Simulation summary

| Compound | Space group | System | Theory | Remark | Result | experiment |
|---|---|---|---|---|---|---|
| triclinic Zn₄Hg₂S₃Se₃ | P1, #1 | neutral interstitial S (Sᵢ), cell size N_atoms = 24 | DFT (PBEsol) | - | calculated widest gap near the Fermi level 0.526 eV; calculated gap between filled and empty levels 0.526 eV | - |
| cadmium germanium phosphide chalcopyrite | - | Pt-on-Cd substitution (Pt_Cd), 1 of 10 replaced | hybrid DFT (HSE06) | - | calculated widest gap near the Fermi level 0.953 eV; calculated gap between filled and empty levels 0.953 eV | undoped CdGeP2 (I-42d): band gap = 1.72 eV |
| hexagonal PbMgSSe | P-6m2, #187 | neutral S on the Se site (S_Se), cell size N_atoms = 32 | r²SCAN0 | - | calculated widest gap near the Fermi level 1.995 eV; calculated gap between filled and empty levels 1.995 eV | - |
| cooperite (platinum monosulfide) | - | - | SCAN+rVV10 | - | calculated widest gap near the Fermi level 0.748 eV; calculated gap between filled and empty levels 0.748 eV | optical gap = 1.4 eV (at an unstated temperature, by diffuse reflectance) |
| orthorhombic ZnMg₂S₂Se | Cmc2₁, #36 | Bi-on-Zn substitution (Bi_Zn), 1 of 8 replaced | hybrid DFT (HSE06) | - | calculated widest gap near the Fermi level 1.589 eV; calculated gap between filled and empty levels 1.145 eV; net spin moment of the cell 1 μB; largest spin moment on one atom 0.318 μB | - |
| monoclinic ordered Ge₀.₄₃₇₅Si₀.₅₆₂₅ | Cm, #8 | As-on-Si substitution (As_Si) (site 9 of 9), 1 of 27 replaced | MS-PBEl | doubtful: the result may owe much to the strain of another method's geometry | calculated widest gap near the Fermi level 0.714 eV | - |
| ordered In₂SSe₁.₅Te₀.₅ | - | neutral Te on the S site (Te_S) (site 1 of 2) in a sheet, cell size N_atoms = 20 | hybrid DFT (HSE06) | - | calculated widest gap near the Fermi level 0.902 eV; calculated gap between filled and empty levels 0.902 eV | - |
| monoclinic NbBiBa₂O₆ | C2/c, #15 | - | hybrid DFT (HSE06) | - | calculated widest gap near the Fermi level 3.279 eV; calculated gap between filled and empty levels 3.279 eV | NbBiBa2O6 (double perovskite, R-3): band gap = 2.8 eV (film, 300 K, UV-vis-NIR absorption) |
| Sr2CuInO3S | P4/nmm | Ba substituting for Sr (4-fold site), 1 in 8 | hybrid DFT (HSE06) | - | calculated widest gap near the Fermi level 1.948 eV; calculated gap between filled and empty levels 1.948 eV | undoped Sr2CuInO3S (P4/nmm): band gap = 2.29 eV (powder, diffuse reflectance) |
| monoclinic NbCl₃I | C2/m, #12 | Te-on-Cl substitution (Te_Cl) (2-fold site), 1 of 18 replaced | DFT-LDA | - | calculated widest gap near the Fermi level 0.698 eV; calculated gap between filled and empty levels 0.000 eV | - |
| monoclinic ordered Ga₀.₅Al₀.₅P₀.₇₅As₀.₂₅ | Pm, #6 | neutral Al vacancy (V_Al) (next to 2 As and 2 P), cell size N_atoms = 32 | DFT (r2SCAN) | - | calculated widest gap near the Fermi level 1.377 eV; calculated gap between filled and empty levels 0.000 eV | - |
| monoclinic molybdenum oxytrichloride | C2, #5 | - | DFT-LDA | - | calculated widest gap near the Fermi level 1.428 eV; calculated gap between filled and empty levels 0.236 eV | - |